Computed values

## cubic SrCl2
optB88-vdW results
incompressibility: 39 GPa
experimental value: bulk modulus = 33.5 GPa (fluorite, single crystal, 300 K, adiabatic, Hill average from single-crystal elastic constants, ultrasonic pulse)

## W
revPBE results
incompressibility: 298 GPa
experimental value: bulk modulus = 299 GPa (single crystal, from elastic constants)

## Re2C (P6_3/mmc)
vdW-DF2 results
incompressibility: 335 GPa
experimental value: bulk modulus = 405 GPa (powder XRD under compression)

## zinc-blende InSb (F-43m)
BEEF-vdW results
incompressibility: 34 GPa
experimental value: bulk modulus = 46.7 GPa

## LiF
PBEsol, Reuss's bound at 300 K, on the crystal relaxed again in that results
incompressibility: 61 GPa
experimental value: bulk modulus = 66.5 GPa (powder, equation-of-state fit, energy-dispersive X-ray diffraction)

## CaTiSiO5 (C2/c)
LDA, Reuss's bound, as under hydrostatic pressure results
incompressibility: 133 GPa
experimental value: bulk modulus = 131.4 GPa (titanite structure, A2/a, isothermal, high-pressure phase, fit to data above 3.6 GPa, K' fixed at 4, high-pressure X-ray diffraction)

## antiferroelectric orthorhombic PbHfO3
RPBE results
incompressibility: 99 GPa
experimental value: bulk modulus = 142 GPa (orthorhombic perovskite)

## corundum-type Ti2O3 (R-3c)
BEEF-vdW results
incompressibility: 206 GPa
experimental value: bulk modulus = 206 GPa (powder, synchrotron X-ray diffraction in a diamond anvil cell)

## rock-salt PbSe (Fm-3m)
r²SCAN+rVV10 results
incompressibility: 54 GPa
experimental value: bulk modulus = 47.7 GPa (cubic, from single-crystal elastic constants)

## beta-brass (CuZn)
HSEsol results
incompressibility: 128 GPa
experimental value: bulk modulus = 116.2 GPa (from measured elastic constants)

## LiN3 (C2/m)
SCAN, Reuss's bound, as under hydrostatic pressure results
incompressibility: 36 GPa
experimental value: bulk modulus = 19.1 GPa (equation of state)

## Bi4Si3O12 (I-43d)
r²SCAN results
incompressibility: 66 GPa

## A15 Mo3Si (Pm-3n)
optB86b-vdW results
incompressibility: 258 GPa

## cubic NaClO3
vdW-DF-cx results
incompressibility: 25 GPa
experimental value: bulk modulus = 25.58 GPa (cubic, 298 K, adiabatic, from single-crystal constants, ultrasonic pulse)

## AuGa2 (Fm-3m)
rev-vdW-DF2 results
incompressibility: 70 GPa

## CaTi2O4-type MgCr2O4
r²SCAN+D4 results
incompressibility: 208 GPa
experimental value: bulk modulus = 185.4 GPa (with its pressure derivative fixed at 4, by x-ray diffraction under pressure)

## alpha-Zr (P63/mmc)
r²SCAN, Reuss's bound at 300 K results
incompressibility: 93 GPa
experimental value: bulk modulus = 95.3 GPa (hcp, 298 K, self-consistent average of single-crystal elastic constants)

## PbAlO(BO3) (Pnma)
vdW-DF-cx, Reuss's bound, as under hydrostatic pressure results
incompressibility: 76 GPa

## rock-salt KBr (Fm-3m)
vdW-DF2 results
incompressibility: 16 GPa
experimental value: bulk modulus = 15.1 GPa (rock salt, single crystal, from stiffness constants)

## Be4Si2O7(OH)2 (Cmc21)
PBEsol, Reuss's bound at 300 K, on the crystal relaxed again in that results
incompressibility: 64 GPa
experimental value: bulk modulus = 70 GPa (bertrandite, single crystal, isothermal, static compression)

## AlN
AM05 results
incompressibility: 201 GPa
experimental value: bulk modulus = 210 GPa (wurtzite, derived from measured elastic constants)

## dwornikite (NiSO4·H2O)
PBE+D3 results
remark: D3 may have made this false
incompressibility: 66 GPa
experimental value: bulk modulus = 63.4 GPa (single crystal, single-crystal XRD in a diamond-anvil cell to 2.3 GPa)

## Cu6Sn5 (C2/c)
rVV10 results
incompressibility: 76 GPa
experimental value: bulk modulus = 84.4 GPa (ultrasonic pulse-echo)

## chalcopyrite CdSnAs2 (I-42d)
B3LYP results
incompressibility: 48 GPa